I2O2Pb2Zn (C2/m) by r²SCAN+rVV10 -> volume 24 Å³ per atom
TlPbTe2Br2 (P4mm) by r²SCAN+rVV10 -> volume 31 Å³ per atom
GeLaSi (P-6m2) by DFT-LDA -> volume 22 Å³ per atom
Cd(NO3)Br (Pc) by HSE06+D3 -> volume 17 Å³ per atom
Br6InNaZr (R3) by vdW-DF-cx -> volume 32 Å³ per atom
AuMgSn (Pnma) by DFT (PBE) -> volume 22 Å³ per atom; vs observed: AuMgSn (F-43m): volume 21.95 Å³/atom (diffraction)
PtTe (R-3m) by r²SCAN+rVV10 -> volume 23 Å³ per atom; vs observed: volume 22.65 Å³/atom (diffraction)
LiNbS2 (R3m) by r2SCAN meta-GGA -> volume 16 Å³ per atom; vs observed: LiNbS2 (P63/mmc): volume 15.49 Å³/atom (diffraction)